First-principles data

crystal	symmetry	case	functional	result	experiment
Cd1 Pd1 Tb2	Fm-3m	-	DFT (PBE)	ρ 9.24 g cm⁻³; electronic density of states at the Fermi level N(EF) 0.55 per eV per atom	-
NiMnF4	P21/c	-	r2SCAN+U	ρ 4.33 g cm⁻³; energy relative to the most stable decomposition products 4 meV atom⁻¹	-
Cl6 Fe1 Mn1 Rh1	P21212	-	r2SCAN+rVV10	ρ 3.81 g cm⁻³; energy relative to the most stable decomposition products 80 meV atom⁻¹; E_coh 3.59 eV/atom	-
CsCr4O8	I4/m	-	r2SCAN+U	net magnetization 0.7 Bohr magnetons per atom	-
Na1 Sc1 Se2	R-3m	-	diffusion Monte Carlo on cohesion (with LDA's fixed nodes, against r2SCAN)	cohesive energy correction ΔE_coh from diffusion quantum Monte Carlo -0.07 eV/atom	-
Fe4 Ga8 Sc1	I4/mmm	-	DFT (r2SCAN)	ΔHf -0.2 eV/atom	-
Li3 Lu3 O12 Te2	R3	-	hybrid DFT (HSE06)	ΔHf -2.3 eV/atom	-
C16 Zr2Ni	I4/mcm	-	r2SCAN+rVV10	ΔHf -0.3 eV/atom	formation enthalpy = -112 kJ/mol, or -0.386 eV/atom (powder, calorimetry)
Cr1 O3 Zn1	P-1	-	r2SCAN+rVV10	maximum local moment m_max 1.66 μB; μ0M 0.47 T; energetic preference for ferromagnetism over the lowest-lying alternative ordering 22 meV per magnetic atom	-
La1 Li1 O6 Tc2	Pmc21	-	DFT (r2SCAN)	calculated smallest direct gap 1.46 eV	-
Mn1 Na2 O2	Immm	-	r2SCANh	average volume per atom 13 Å3/atom	-
Cu2 Te2 Tl1	I4/mmm	-	DFT (r2SCAN)	average volume per atom 25 Å3/atom	-
Co2 O4 Si1	Fd-3m	-	r2SCAN+rVV10	ΔHf -1.9 eV/atom	Co2 O4 Si1 (orthorhombic, Pnma): formation enthalpy = -1411 kJ/mol
NaPF6	Fm-3m	-	hybrid DFT (HSE06)	calculated E_gap 9.8 eV	-
As2 Ge1 Sb2 Te4	P3m1	-	vdW-DF3-opt2	average volume per atom 28 Å3/atom	-
Ir1 N1 P1 Th1	P4/nmm	non-spin-polarized	DFT (r2SCAN)	average volume per atom 17 Å3/atom	-
mullite-type Bi2Fe2Al2O9	-	-	r2SCAN+U	average volume per atom 13 Å3/atom	-
Br5 H1 Tl2 V2	C2/m	-	r2SCAN+U+rVV10	calculated smallest direct gap 2.38 eV	-
Au4 Cl1 K2 Rb3	R-3m	-	hybrid DFT (HSE06)	calculated E_gap 1.2 eV	-
Pb2MoO5	C2/m	compare: mixture	DFT (LDA)	LDA equilibrium volume 16.27 Å3/atom; LDA formation energy -1.848 eV/atom	volume = 17.19 Å³/atom (293 K, diffraction), formation enthalpy = -1274 kJ/mol (298.15 K, solution calorimetry)
Ag1 Ta1 Te4 Tl2	I-42m	-	r2SCAN+rVV10	ρ 7.93 g cm⁻³; E_coh 3.58 eV/atom	-
C15 HfCo2	Fd-3m	-	DFT (r2SCAN)	ρ 12.04 g cm⁻³; E_coh 5.55 eV/atom; electronic density of states at the Fermi level N(EF) 0.43 per eV per atom	-
Be1 Cu1 S2	I-42d	-	DFT (PBE)	average volume per atom 16 Å3/atom	-
CaCdZn	P63/mmc	-	DFT (r2SCAN)	average volume per atom 24 Å3/atom	-
Co2 Li1 Mn1	Fm-3m	-	DFT (r2SCAN)	calculated E_gap 0.0 eV	-
Ag1 Cl1 Sb1	P-3m1	-	r2SCAN+rVV10	ρ 5.18 g cm⁻³; energy relative to the most stable decomposition products 97 meV atom⁻¹; E_coh 2.82 eV/atom	-
Ga1 H4 Na1	Cmcm	-	DFT (r2SCAN)	ρ 2.06 g cm⁻³; energy relative to the most stable decomposition products -17 meV atom⁻¹; E_coh 2.37 eV/atom	-
Bi1 Gd2 Pt1	Pm-3m	-	DFT (r2SCAN)	maximum local moment m_max 7.17 μB; μ0M 1.69 T; modulus of the electron spin polarization P(EF) 35 %; energetic preference for ferromagnetism over the lowest-lying alternative ordering 4 meV per magnetic atom	-
Mn1 S2 Zn1	I-42d	-	DFT (r2SCAN)	largest altermagnetic splitting between spin-up and spin-down bands 0.15 eV; energy of the lowest non-altermagnetic order relative to the lowest altermagnetic order 50.9 meV per magnetic atom	-
Br12 Li5 Tl3	P-1	-	r2SCAN+rVV10	average volume per atom 26 Å3/atom	-
Mg3ZnSe4	Pm-3m	-	HSEsol	calculated E_gap 0.2 eV	-
layered LiFeO2	-	double counting: following, kelvin: 600	PBEsol+DMFT at 600 K, paramagnetic	paramagnetic DMFT band gap 4.3 eV; largest long-time local moment (z component, paramagnetic DMFT) 4.7 μB; largest equal-time local moment ⟨m_z²⟩^(1/2) from dynamical mean-field theory (DMFT) 4.74 μB	-